First-principles data

double perovskite Ca2CoTeO6, transition: Néel by r²SCAN+U fit to orders, Monte Carlo => T_N (fit to magnetic configurations) 10 K [experiment: Néel temperature = 10 K (on a powder)]
Ni3Ga3Al4 (Im-3m) by r²SCAN => density 5.61 g/cm3, energy relative to competing phases 105 meV/atom, cohesive energy of the solid 4.04 eV atom⁻¹, DOS at the Fermi level 0.26 per eV per atom
rankinite (Ca3Si2O7), Cu at an interstitial site (Cu_i) by r²SCAN, against HSE06's band edges => donor depth below Ec 1.75 eV, acceptor CTL w.r.t. VBM 4.74 eV, deepest defect energy level (above the VBM or below the CBM, whichever is closer) 1.75 eV
ilmenite-type ZnGeO3 by PBE0 => calculated smallest valence-to-conduction band separation at the same k-point 5.36 eV, density 6.26 g/cm3, energy relative to competing phases 36 meV/atom